First-principles data

Calculations on K2HoF5 (Pnma) with hybrid DFT (HSE06) (remark: 4f levels left out) yield a calculated band gap of 9.35 eV.

Calculations on Ti2S3 (C2/m) with r2SCAN+rVV10 yield a formation energy from the elements of -1.65 eV/atom.

Calculations on Li4Ag7Cd (P-1, no. 2) with DFT (r2SCAN) yield a bulk modulus B of 64 GPa.

Calculations on orthorhombic holmium chromite (element: O) with r2SCAN, initial state alone yield an average O 1s binding energy in the initial-state approximation of 527.88 eV and a span of 1s core-level energies over all oxygen sites without final-state effects of 0.04 eV.

With an optimally tuned hybrid with spin-orbit coupling, we obtain for Cu2ZnSiSe2S2 (C2) a calculated band gap of 2.67 eV.

With DFT (r2SCAN), we obtain for the (120) surface of Rb3W2N5 (I41) a workfunction of 3.69 eV.

Calculations on GeAsTe3 (P21/m, no. 11) with r2SCAN+rVV10 yield a mean atomic volume of 28.6 A^3/atom.

Calculations on InVO4 (I41/amd) with DFT (r2SCAN) yield a net magnetization of 0.00 μ_B/atom.

With DFT (r2SCAN), we obtain for SrAg6Sn2 (P4/mmm) a bulk modulus B of 68 GPa.

With an optimally tuned hybrid (PBE-based), we obtain for carbon monoxide (Pnma, no. 62) a calculated optimally tuned hybrid-functional separation between the lowest direct gap and the fundamental gap of 0.16 eV, a tuned short-range exact-exchange admixture of 55.8 % and a spread of the WF selected for tuning of 1.39 Å².

With DFT (r2SCAN), we obtain for HfSb2 (Pnnm) a surface energy of the most stable facet and termination of 0.44 J/m² and a Φ (lowest-energy face, lowest-energy termination) of 4.78 eV.

With r2SCANh, we obtain for ordered SnSe0.0625S1.9375 (R3m, no. 160) a calculated band gap of 2.06 eV.

With hybrid DFT (HSE06), we obtain for BaAgP (P63/mmc, no. 194) a formation energy from the elements of -0.85 eV/atom.

With r2SCAN+rVV10, we obtain for NiSn24Ge7Te32 (R3m, no. 160) (remark: the magnetic order is undecided) a net magnetization of 0.00 μ_B/atom.

Calculations on a (010)-oriented surface of Re2FeSi (Imm2, no. 44) with DFT (r2SCAN) yield a specific surface energy of 2.50 J/m².

Calculations on a (211)-oriented surface of V-phase Nb4Ni4Si7 (spin-unpolarized) with DFT (r2SCAN) yield a specific surface energy of 2.02 J/m².

Calculations on Ce4Ni3Pt (Pmm2) with DFT (r2SCAN) (remark: the magnetic order is undecided) yield a site magnetic moment (max.) of 0.88 Bohr magnetons, a saturation magnetization of 0.28 T, a modulus of the electron spin polarization P(EF) of 57 % and an energy by which FM order is favored over the best competing order of 8 meV per magnetic atom.

With r2SCAN+rVV10, we obtain for K2SnSe3 (P-1, no. 2) an elastic shear modulus of 8 GPa and a modulus of elasticity in tension of 21 GPa.

Calculations on Ca2PdZn2 (Immm, no. 71) with r2SCAN+rVV10 yield a formation energy from the elements of -0.46 eV/atom.

Calculations on a (010)-oriented surface of lithium tantalate (Pnma, no. 62) with RPBE yield an adsorption energy of intact H2O (RPBE) of -0.70 eV.

With DFT (r2SCAN), we obtain for the (101) surface of Ti3Nb2Mo (P21/m) a workfunction of 3.43 eV.

Calculations on CaSbO3 (R3, no. 146) with DFT (r2SCAN) yield a formation energy from the elements of -2.20 eV/atom.

Calculations on manganese dioxide (I4/m, no. 87) with r2SCAN+U yield a mean atomic volume of 11.3 A^3/atom. Measurements on it find a volume of 11.43 Å³/atom (diffraction).

Calculations on CoNi6Al (P4/mmm) with DFT (r2SCAN) yield a mean formation energy of a set of vacancies of 1.59 eV.

With DFT (r2SCAN), we obtain for Sr2IrNbO6 (P21/c, no. 14) (spin-unpolarized) a density ρ of 7.33 g/cm3 and a cohesion energy of 6.04 eV/atom.

Calculations on (H3O)4HfWF12 (C2/m, no. 12) with r2SCAN+rVV10 yield a bulk modulus B of 12 GPa.

Calculations on 2H-tin disulfide with r2SCAN+rVV10 yield an exfoliation energy of 16.1 meV Å⁻².

Calculations on the phosphorus interstitial (P_i) in ordered ZnTe0.8Se0.2 (P3m1, no. 156) with r2SCAN+rVV10 yield a single-atom phosphorus binding energy in the host of -2.38 eV, an excess volume of the cell with one added P atom over the pristine cell of 23.0 Å3 and a change in total magnetic moment of the cell on adding one P atom of 1 Bohr magnetons.

Calculations on a (100)-oriented surface of Ag4ZnGa (Pnma, no. 62) with RPBE yield a workfunction of 4.15 eV.

Calculations on strontium indate (P6322, no. 182) with DFT (r2SCAN) yield a net magnetization of 0.00 μ_B/atom.

Calculations on Na2NiH4 (I4/mmm, no. 139) with DFT (r2SCAN) yield a site magnetic moment (max.) of 0.84 Bohr magnetons, a saturation magnetization of 0.00 T and an energy by which FM order is favored over the best competing order of -110 meV per magnetic atom.

With hybrid DFT (HSE06), we obtain for Cs2PtSb2 (Cmcm) a calculated smallest valence-to-conduction band separation at the same k-point of 1.44 eV and a calculated Eg^SOC of 1.20 eV.